Simulation summary

crystal  space group  system  theory  remark  result  expt.
ThSe2  Pnma  -  SevenNet-0 (machine-learned potential)  -  lowest zone-center optical phonon frequency (negative if imaginary) 34.62 cm-1  -
AsNbSe₄  No. 65  -  DFT (PBEsol)  -  formation energy from the elements -0.24 eV/atom  -
GaAlNP  No. 160  P = 2 GPa  DFT (PBE)  -  ΔV/V -1.911 %  -
EuPd2Ge2  P4/nmm  at 4 GPa  DFT (PBE)  -  ΔV/V -3.816 %  -
In₄YSc₃N₈  No. 156  -  DFT (PBEsol)  -  formation energy from the elements -0.87 eV/atom  -
In₅BP₂As₄  No. 1  -  PET-OMAD-S+D3(BJ) (machine-learned potential)  -  formation energy from the elements 0.03 eV/atom  -
MnTe  P63/mmc  at 4 GPa  DFT (PBEsol)  -  unit-cell edge length a 3.838 Å; unit-cell edge length c 5.970 Å; density ρ 7.962 g/cm3; mean nearest-neighbour distance 2.671 Å; shortest Mn nearest-neighbour distance 2.671 Å; longest Mn bond length in the first coordination shell 2.985 Å  MnTe (NiAs type, P63/mmc) at ambient pressure: a = 4.12, c = 6.7 Å (composition may deviate from nominal); MnTe (hexagonal, P63/mmc) at ambient pressure: density = 6 g/cm³ (298 K)
SnS (tin monosulfide)  -  ultrathin sheet  r2SCAN meta-GGA  -  CBM depth below vacuum 3.11 eV  -
cubic double perovskite Ba₂CaMoO₆  -  +3% (001) biaxial strain  DFT (PBE)  doubtful  harmonic average of the effective mass of holes over crystal directions 1.928 mₑ  -
Mg₇V  No. 139  ε_biax = +2.4% in the (110) plane, all other strains zero  DFT (PBE)  -  DOS near EF (about ±0.4 eV) 0.548 states/eV per atom; max. atomic spin moment ms 2.575 μ_B; strain energy per atom 6.349 meV/atom; direction-averaged in-plane stress σip (positive for tension) 1.895 GPa  -
ZrWSi₂  No. 47  P = 3 GPa  DFT (PBEsol)  -  volume per atom 15.5 Å3/atom  -
D022 TaNi₃  -  -  DFT (PBEsol)  -  volume per atom 11.9 Å3/atom  volume = 12.26 Å³/atom (diffraction)
cubic perovskite lead metagermanate  -  uniaxial [001] strain of +2%  DFT (PBEsol)  doubtful  σ_uniaxial (tensile > 0) 3.739 GPa  -
SnSi2  P-3m1  -  DFT (PBE)  -  bulk elastic modulus 63 GPa  -
BaLaFe₂O₆  No. 155  -  DFT (PBEsol)  -  density ρ 6.986 g/cm3; mean nearest-neighbour distance 2.074 Å; unit-cell edge length a 5.461 Å; unit-cell edge length c 13.36 Å; mean Ba-site bond distance (CN = 12) 2.731 Å  -
GeSi₃  No. 156  -3% (0001) biaxial strain  GFN1-xTB (tight binding)  -  volume per atom 21.6 Å3/atom  -
willemite-II silicon nitride  No. 220  -1.5% (111) biaxial strain  HSE06@PBE  -  computed lowest direct band-gap energy E_dir 5.654 eV  unstrained Si3N4 (cubic spinel, Fd-3m): band gap = 4.8 eV (powder, soft X-ray absorption and emission spectroscopy)
W₃Co₈Al  No. 160  -  DFT (PBE)  -  density ρ 12.07 g/cm3; mean nearest-neighbour distance 2.454 Å; unit-cell edge length a 4.672 Å; unit-cell edge length c 22.92 Å; mean W-site bond distance (CN = 16) 2.770 Å  -
YInAlN₃  No. 12  constrained to the ScInAlN₃ lattice  DFT (PBEsol)  -  static relative permittivity 25.2  -
Al₂SbI  No. 187  -  rev-vdW-DF2  -  DOS near EF (about ±0.2 eV) 0.396 states/eV per atom  -
BaSnS3  P63/mmc  -  DFT (PBEsol)  -  lowest zone-center optical phonon frequency (negative if imaginary) -56.01 cm-1  -
GeSnO₄  No. 113  -  DFT (PBEsol)  -  harmonic average of the effective mass of holes over crystal directions 1.413 mₑ  -
MgCd₅Se₆  No. 156  -  DFT (PBEsol)  without LO-TO splitting  highest phonon wavenumber at q = 0 (without LO–TO splitting) 292 cm-1  -
BaSrTi₂O₆ (BST50)  No. 38  -  DFT (PBE)  -  computed band-gap energy 2.22 eV  Ba0.5Sr0.5TiO3 (alloy, Pm-3m): optical gap = 3.96 eV (film)